Formula, Space group, Case, Functional, Remark, Result, experiment
beta-PbO2, P42/mnm, "Mg substituting for Pb, 12.5% Mg", HSEsol, -, calculated widest DOS gap near the Fermi level E_F 0.481 eV; calculated energy gap between occupied and unoccupied states 0.481 eV; total spin magnetic moment of the cell 2 μ_B; maximum local spin moment 0.855 μ_B, "undoped PbO2 (β, P42/mnm): optical gap = 1.7 eV"
PtSSe, -, "I substituting for Se (site 3 of 4) in a sheet, 1 in 12", LDA, -, calculated widest DOS gap near the Fermi level E_F 1.069 eV; calculated energy gap between occupied and unoccupied states 0.000 eV, -
Cd4Se3Te, Amm2, "V_Cd (q = 0) (next to 4 Se), 32 atoms/cell", DD-r2SCANH, -, calculated widest DOS gap near the Fermi level E_F 1.451 eV; calculated energy gap between occupied and unoccupied states 0.000 eV; maximum local spin moment 0.081 μ_B, -
cesium hexachloroplumbate(IV) (Cs2PbCl6), P-3, -, PBEsol+D3, -, calculated widest DOS gap near the Fermi level E_F 3.849 eV; calculated energy gap between occupied and unoccupied states 1.250 eV, -
Rb2ZrCl4Br2, C2/m, -, B1WC, -, calculated widest DOS gap near the Fermi level E_F 4.360 eV; calculated energy gap between occupied and unoccupied states 4.360 eV, "Rb2ZrCl4Br2 (alloy, Fm-3m): optical gap = 3.78 eV (optical band gap)"
cubic CaSiO3 perovskite, Pm-3m, "Pd substituting for Ca, 12.5% Pd", HSE06, "doubtful: the cells may differ in a second way, such as a distortion that only some of them made, so their differences needn't come from the stated change", calculated widest DOS gap near the Fermi level E_F 3.868 eV; calculated energy gap between occupied and unoccupied states 1.584 eV, -
Cd7ZnTe8, P3m1, "Cl substituting for Te (site 3 of 8), 1 in 24", GAM, -, calculated widest DOS gap near the Fermi level E_F 0.581 eV; calculated energy gap between occupied and unoccupied states 0.000 eV, -
red lead (Pb3O4), Pbam, -, HSE06, -, calculated widest DOS gap near the Fermi level E_F 1.880 eV; calculated energy gap between occupied and unoccupied states 1.880 eV, "Pb3O4 (red lead, P42/mbc): band gap = 2.25 eV"
Tl2HgSe2, P2_1/c, "V_Se (q = 0), 30 atoms/cell", evGW0@r2SCAN, -, calculated widest DOS gap near the Fermi level E_F 1.416 eV; calculated energy gap between occupied and unoccupied states 1.416 eV, -
Mg2SnSiN4, P222_1, "V_Si (q = 0), 32 atoms/cell", r2SCAN+D3(BJ), -, calculated widest DOS gap near the Fermi level E_F 0.342 eV; calculated energy gap between occupied and unoccupied states 0.342 eV, -
Pb7S5Se2, C2/m, -, SG4, -, calculated widest DOS gap near the Fermi level E_F 0.291 eV; calculated energy gap between occupied and unoccupied states 0.291 eV, -
barium metavanadate (BaV2O6), C222, "P_O (site 1 of 5), site fraction 1/18", PBEsol+SOC, -, calculated widest DOS gap near the Fermi level E_F 1.066 eV; calculated energy gap between occupied and unoccupied states 0.611 eV, -